Calculated properties

crystal & space group & method & result & experimental value \\
\hline
La3Mn2Ge7 & Cmmm & DFT (r2SCAN) & number of 5d electrons per lanthanum atom in filled states 2.2; centre of gravity of the occupied La 5d states with respect to the Fermi energy -2.86 eV; number of 4f electrons per lanthanum atom in filled states 0.2; centre of gravity of the occupied La 4f states with respect to the Fermi energy -1.57 eV; number of 3d electrons per manganese atom in filled states 5.7; centre of gravity of the occupied Mn 3d states with respect to the Fermi energy -2.87 eV & - \\
PtCaGeO$_{6}$ & P$\bar{3}$1c & DFT (r2SCAN) & B$_{0}$ 118 GPa & - \\
RbCmS$_{2}$ & P6$_{3}$/mmc & r2SCAN+rVV10 & spacing between the uppermost valence band and the next one of like spin 0.00 eV & - \\
Ru$_{4}$EuB$_{4}$ & I4$_{1}$/acd & DFT (r2SCAN) & shortest B–B bond length 1.81 Å; shortest Ru–B bond length 2.13 Å; shortest Eu–Ru bond length 2.93 Å & - \\
NaCaMgFeSi4O12 & C2 & r2SCAN+U & average net Bader charge per Na atom 0.89 e; average net Bader charge per Ca atom 1.63 e; average net Bader charge per Mg atom 1.77 e; average net Bader charge per Fe atom 2.01 e; average net Bader charge per Si atom 3.32 e; average net Bader charge per O atom -1.63 e & - \\
SrNaAs & P$\bar{6}$2m & r2SCAN+rVV10 & shear modulus G 30.0 GPa; Young's modulus (Y) 71.6 GPa; Poisson ratio 0.19; mass density 3.85 g/cm3; bulk modulus 38.6 GPa; universal anisotropy factor A$_{U}$ 0.05 & - \\
Fe$_{8}$NbY$_{3}$ & R3m & DFT (r2SCAN) & number of 4d electrons per yttrium atom in filled states 2.4; centre of gravity of the occupied Y 4d states with respect to the Fermi energy -2.06 eV; number of 4d electrons per niobium atom in filled states 4.2; centre of gravity of the occupied Nb 4d states with respect to the Fermi energy -2.29 eV; number of 3d electrons per iron atom in filled states 6.7; centre of gravity of the occupied Fe 3d states with respect to the Fermi energy -2.35 eV & - \\
Cu$_{3}$Pt$_{4}$Pd$_{2}$ & P3m1 & DFT (r2SCAN) & computed electronic band gap E$_{g}$ with SOC included 0.00 eV & - \\
NaRh(CO3)2 & R-3 & DFT (r2SCAN) & effective mass of electrons 6.70 m_e & - \\
Be$_{2}$GeCl$_{6}$ & C2/c & r2SCAN shifted to the HSE06 gap & n at 589 nm along the indicatrix axis 35° from the crystallographic c axis 1.89; refractive index n$_{b}$ at 589 nm 1.91; index of refraction at 47° to the a-axis for a wavelength of 589 nm 1.96 & - \\
CuSbOS & P4/nmm & DFT (r2SCAN) & principal EFG component V$_{zz}$ at the S site 1.34 ×10²¹ V/m²; asymmetry parameter of the electric field gradient at S 0.00; magnitude of the S quadrupole coupling constant 2.26 MHz; highest NQR transition frequency for S 1.13 MHz & - \\
Pd$_{2}$V$_{3}$ & I4/mmm & DFT (r2SCAN) & DOS at E$_{F}$ 0.77 per eV per atom & - \\
Cr$_{2}$Ra$_{2}$CsF$_{11}$ & I4/mmm & hybrid DFT (HSE06) & computed energy band gap 5.86 eV & - \\
CoNiAs & P4/nmm & DFT (r2SCAN) & resistivity–mean free path product along the worst axis 29.4 ×10⁻¹⁶ Ω m² & - \\
IrRhMnTi & F$\bar{4}$3m & DFT (r2SCAN) & CIE L* 79; CIELAB red-green coordinate a* -4; b* (CIELAB color) -2; chroma (C*$_{ab}$) 5 & - \\
Ag$_{3}$Mg$_{2}$ & Fdd2 & DFT (r2SCAN) & elastic modulus c$_{44}$ 38.8 GPa; elastic modulus c$_{55}$ 30.6 GPa; elastic modulus c$_{66}$ 14.0 GPa & - \\
Cu6TaVS8 & P-4m2 & DFT (r2SCAN) & density-of-states mass of conduction electrons 1.9 m_e; effective density of states for electrons at T = 300 K 6.7e+19 cm^-3; energy separation to the next conduction band 0.02 eV; m$_{h}$* 0.94 m_e; effective hole mass for density of states calculations 2.1 m_e; effective valence band density of states (300 K) 7.8e+19 cm^-3 & - \\
CuKF$_{6}$ & R$\bar{3}$m & DFT (r2SCAN) & formation energy -1.62 eV atom⁻¹ & - \\
Ga$_{2}$Ce$_{5}$Ge & I4/mcm & DFT (r2SCAN) & principal EFG component V$_{zz}$ at the Ga site -2.74 ×10²¹ V/m²; asymmetry parameter of the electric field gradient at Ga 0.34; magnitude of the Ga quadrupole coupling constant 11.3 MHz; highest NQR transition frequency for Ga 5.76 MHz; principal EFG component V$_{zz}$ at the Ge site -5.41 ×10²¹ V/m²; asymmetry parameter of the electric field gradient at Ge 0.00 & - \\
β-Nd & - & DFT (r2SCAN) & DOS at E$_{F}$ 1.52 per eV per atom & - \\
AlSr$_{2}$Si$_{2}$ & C2/m & DFT (r2SCAN) & imaginary part of the interband dielectric function at 0.5 eV 34; imaginary part of the interband dielectric function at 0.75 eV 25; imaginary part of the interband dielectric function at 1 eV 14; imaginary part of the interband dielectric function at 1.25 eV 8.8; imaginary part of the interband dielectric function at 1.5 eV 8.3; imaginary part of the interband dielectric function at 2 eV 11 & - \\
IrMnSe$_{4}$ & P2/m & r2SCAN+rVV10 & formation energy -0.49 eV atom⁻¹ & - \\
Cs$_{2}$Cu$_{2}$P$_{6}$O$_{18}$·8H$_{2}$O & P$\bar{1}$ & DFT (r2SCAN) & energy above the hull (EAH) 28 meV per atom; cohesive energy E$_{c}$ 4.35 eV atom⁻¹; mass density 2.81 g/cm3 & - \\
Mn$_{3}$NiLi$_{2}$O$_{8}$ & P4$_{3}$32 & r2SCAN+U & magnetic moment 0.50 Bohr magnetons per atom & saturation moment per atom 0.4571 μB (cation-ordered cubic spinel, powder, 2 K, VSM magnetization isotherm) \\